DFT results

Compound; Symmetry; System; Theory; Result; experiment
Br2Li4Se; R3m; -; r²SCAN+D4; static dielectric constant 8.5; -
Rb3AsO4; Pnma; -; hybrid DFT (HSE06); calculated least direct gap 5.32 eV; -
galenobismutite (Bi2PbS4); -; -; DFT (r2SCAN); volume 26.1 Å³/atom; volume 25.19 Å³/atom (diffraction)
AlPO4; P3121; temperature: 300; Boltzmann equation in PET-MAD, on a structure that the potential relaxed and DFT didn't; "mean lattice thermal conductivity at 300 K by the Boltzmann equation in a learned potential 3.24 W/(m K); lattice thermal conductivity in its best direction at 300 K by the Boltzmann equation in a learned potential 4.27 W/(m K); lattice thermal conductivity in its worst direction at 300 K by the Boltzmann equation in a learned potential 2.73 W/(m K); ratio of the best direction's lattice thermal conductivity to the worst's at 300 K by the Boltzmann equation in a learned potential 1.57; mean lattice thermal conductivity with one isotope of each element at 300 K by the Boltzmann equation in a learned potential 3.24 W/(m K); mean width of the phonons, as a share of their frequency, at 300 K by the Boltzmann equation in a learned potential 3.9 %"; -